Calculations on W7Co intermetallic in Im-3m, no. 229 with PET-OMat-S (machine-learned potential) yield a polycrystalline longitudinal sound velocity of 4.941 km s⁻¹, a polycrystalline shear wave velocity of 2.611 km s⁻¹ and a θD from the mean sound velocity of 347.6 K. Calculations on the platinum silicide PtSi in P63mc, no. 186 with DFT-PBE yield a polycrystalline longitudinal sound velocity of 3.466 km s⁻¹, a polycrystalline shear wave velocity of 1.010 km s⁻¹ and a θD from the mean sound velocity of 127.3 K. With DFT-PBEsol, we obtain for AlGaPSb in Pm, no. 6 a polycrystalline longitudinal sound velocity of 5.215 km s⁻¹, a polycrystalline shear wave velocity of 2.971 km s⁻¹ and a θD from the mean sound velocity of 340.0 K. With DFT-PBEsol, we obtain for LiMg intermetallic in P4/mmm, no. 123 a polycrystalline longitudinal sound velocity of 6.103 km s⁻¹, a polycrystalline shear wave velocity of 3.588 km s⁻¹ and a θD from the mean sound velocity of 437.0 K. With MACE-MPA-0 (machine-learned potential), we obtain for HfOS in P213, no. 198 a polycrystalline longitudinal sound velocity of 5.130 km s⁻¹, a polycrystalline shear wave velocity of 2.707 km s⁻¹ and a θD from the mean sound velocity of 363.1 K. In the lab, Au (Fm-3m) shows a longitudinal speed of sound of 3.24 km/s (approximate), a transverse speed of sound of 1200 m/s (293 K, hard drawn) and a Debye temperature of 170 K (approximate). With DFT-PBE, we obtain for Au in Cmcm, no. 63 a polycrystalline longitudinal sound velocity of 3.019 km s⁻¹, a polycrystalline shear wave velocity of 1.096 km s⁻¹ and a θD from the mean sound velocity of 141.4 K. With DFT-PBEsol, we obtain for SiSb in Fm-3m a polycrystalline longitudinal sound velocity of 5.033 km s⁻¹, a polycrystalline shear wave velocity of 2.881 km s⁻¹ and a θD from the mean sound velocity of 340.9 K. Calculations on Al7Mo intermetallic in Pm-3, no. 200 with EAM (force field) yield a polycrystalline longitudinal sound velocity of 5.857 km s⁻¹, a polycrystalline shear wave velocity of 2.690 km s⁻¹ and a θD from the mean sound velocity of 347.6 K. With DFT-PBE, we obtain for ordered AlP0.25As0.75 in Cm, no. 8 a polycrystalline longitudinal sound velocity of 6.184 km s⁻¹, a polycrystalline shear wave velocity of 3.547 km s⁻¹ and a θD from the mean sound velocity of 413.4 K. Experiment gives LaN (Fm-3m) a Debye temperature of 300 K (calorimetric). Calculations on B1 LaN with DFT (LDA) yield a polycrystalline longitudinal sound velocity of 5.805 km s⁻¹, a polycrystalline shear wave velocity of 3.278 km s⁻¹ and a θD from the mean sound velocity of 414.2 K. With SevenNet-0 (machine-learned potential), we obtain for VB in Fm-3m a polycrystalline longitudinal sound velocity of 8.386 km s⁻¹, a polycrystalline shear wave velocity of 4.396 km s⁻¹ and a θD from the mean sound velocity of 697.5 K. With SevenNet-0 (machine-learned potential), we obtain for HfVMnOs intermetallic in F-43m, no. 216 a polycrystalline longitudinal sound velocity of 3.893 km s⁻¹, a polycrystalline shear wave velocity of 1.299 km s⁻¹ and a θD from the mean sound velocity of 178.7 K. With PBE+D3, we obtain for Ga3Al2P2Sb3 in Imm2, no. 44 a polycrystalline longitudinal sound velocity of 4.911 km s⁻¹, a polycrystalline shear wave velocity of 2.864 km s⁻¹ and a θD from the mean sound velocity of 320.2 K. Calculations on TiTaMo2 intermetallic in Fm-3m, no. 225 with MACE-MPA-0 (machine-learned potential) yield a polycrystalline longitudinal sound velocity of 4.748 km s⁻¹, a polycrystalline shear wave velocity of 2.040 km s⁻¹ and a θD from the mean sound velocity of 269.5 K. Experimentally, Fe (Im-3m) has a longitudinal speed of sound of 5.85 km/s (293 K, isotropic solid), a transverse speed of sound of 3224 m/s (293 K, soft iron) and a Debye temperature of 457 K (calorimetric, from low-temperature heat capacity). Calculations on Fe in Fm-3m, no. 225 with PET-OMat-S (machine-learned potential) yield a polycrystalline longitudinal sound velocity of 5.185 km s⁻¹, a polycrystalline shear wave velocity of 3.335 km s⁻¹ and a θD from the mean sound velocity of 500.6 K. With PET-OMAD-S (machine-learned potential), we obtain for WV2 in Fd-3m (on the lattice of TaV2) a polycrystalline longitudinal sound velocity of 5.072 km s⁻¹, a polycrystalline shear wave velocity of 2.537 km s⁻¹ and a θD from the mean sound velocity of 346.7 K. Experimentally, FeTi (Pm-3m) has a Debye temperature of 529 K (CsCl type, Mossbauer lattice temperature from 78-295 K slope, bare Fe atom mass assumed, 57Fe Mossbauer recoil-free fraction). Calculations on CsCl-type FeTi with PET-OMat-S (machine-learned potential) yield a polycrystalline longitudinal sound velocity of 6.791 km s⁻¹, a polycrystalline shear wave velocity of 3.745 km s⁻¹ and a θD from the mean sound velocity of 530.0 K. With PET-OMat-S (machine-learned potential), we obtain for L12 Mg3In a polycrystalline longitudinal sound velocity of 4.044 km s⁻¹, a polycrystalline shear wave velocity of 2.123 km s⁻¹ and a θD from the mean sound velocity of 250.1 K. With MACE-MPA-0 (machine-learned potential), we obtain for GaAlO3 in Pm-3m a polycrystalline longitudinal sound velocity of 7.257 km s⁻¹, a polycrystalline shear wave velocity of 3.921 km s⁻¹ and a θD from the mean sound velocity of 600.3 K. Calculations on B1 YN with PET-OMAD-S (machine-learned potential) yield a polycrystalline longitudinal sound velocity of 7.301 km s⁻¹, a polycrystalline shear wave velocity of 4.505 km s⁻¹ and a θD from the mean sound velocity of 609.4 K. When unstrained InN (P63mc) is measured, the Debye temperature is 660 K (calorimetric, fit over narrow temperature range, heat capacity Debye fit). With PET-OMAD-S (machine-learned potential), we obtain for rocksalt InN in Fm-3m, no. 225 (fixed ScN cell) a polycrystalline longitudinal sound velocity of 7.056 km s⁻¹, a polycrystalline shear wave velocity of 3.739 km s⁻¹ and a θD from the mean sound velocity of 557.1 K. With PET-OMAD-S (machine-learned potential), we obtain for ordered GaSb0.25P0.75 in P-43m, no. 215 (fixed Al4SbP3 cell) a polycrystalline longitudinal sound velocity of 5.071 km s⁻¹, a polycrystalline shear wave velocity of 2.960 km s⁻¹ and a θD from the mean sound velocity of 346.8 K. In the lab, Si (Fd-3m) shows a longitudinal speed of sound of 9 km/s (cubic), a transverse speed of sound of 5.34 km/s and a Debye temperature of 645 K (single crystal, 280 K). Calculations on diamond cubic Si with DFT (r2SCAN) yield a polycrystalline longitudinal sound velocity of 9.034 km s⁻¹, a polycrystalline shear wave velocity of 5.454 km s⁻¹ and a θD from the mean sound velocity of 659.5 K. With SevenNet-l3i5 (machine-learned potential), we obtain for the barium lanthanum ruthenium oxide BaLaRu2O6 in Fm-3m, no. 225 a polycrystalline longitudinal sound velocity of 5.804 km s⁻¹, a polycrystalline shear wave velocity of 2.775 km s⁻¹ and a θD from the mean sound velocity of 394.2 K. Calculations on the calcium vanadium oxide CaV2O6 in Fm-3m, no. 225 (fixed CaTa2O6 cell) with SevenNet-0 (machine-learned potential) yield a polycrystalline longitudinal sound velocity of 7.446 km s⁻¹, a polycrystalline shear wave velocity of 4.338 km s⁻¹ and a θD from the mean sound velocity of 596.1 K. With DFT-PBEsol, we obtain for CoAl2 intermetallic in Cmcm, no. 63 a polycrystalline longitudinal sound velocity of 6.808 km s⁻¹, a polycrystalline shear wave velocity of 3.501 km s⁻¹ and a θD from the mean sound velocity of 501.0 K. With DFT-PBEsol, we obtain for Al3AsSb2 in Imm2 a polycrystalline longitudinal sound velocity of 4.973 km s⁻¹, a polycrystalline shear wave velocity of 2.781 km s⁻¹ and a θD from the mean sound velocity of 307.0 K. When PbTiO3 (P4mm) at ambient pressure is measured, the Debye temperature is 337 K (polycrystal, calorimetric, specific heat). Calculations on PbTiO3 in Pm-3m (at 5 GPa) with SevenNet-l3i5 (machine-learned potential) yield a polycrystalline longitudinal sound velocity of 6.213 km s⁻¹, a polycrystalline shear wave velocity of 3.369 km s⁻¹ and a θD from the mean sound velocity of 486.3 K. Calculations on Ca3NSb in Pm-3m, no. 221 (fixed Ca3NBi cell) with MACE-MPA-0 (machine-learned potential) yield a polycrystalline longitudinal sound velocity of 5.459 km s⁻¹, a polycrystalline shear wave velocity of 3.393 km s⁻¹ and a θD from the mean sound velocity of 386.9 K. With PET-OMat-S (machine-learned potential), we obtain for CuTa intermetallic in Pm-3m, no. 221 a polycrystalline longitudinal sound velocity of 4.033 km s⁻¹, a polycrystalline shear wave velocity of 1.371 km s⁻¹ and a θD from the mean sound velocity of 187.7 K. Calculations on Ca4Te3Se in Pm-3m with MACE-MPA-0 (machine-learned potential) yield a polycrystalline longitudinal sound velocity of 4.230 km s⁻¹, a polycrystalline shear wave velocity of 2.544 km s⁻¹ and a θD from the mean sound velocity of 265.8 K. With PET-OMat-S (machine-learned potential), we obtain for antiperovskite Sc3InC in Pm-3m a polycrystalline longitudinal sound velocity of 6.636 km s⁻¹, a polycrystalline shear wave velocity of 4.184 km s⁻¹ and a θD from the mean sound velocity of 514.5 K.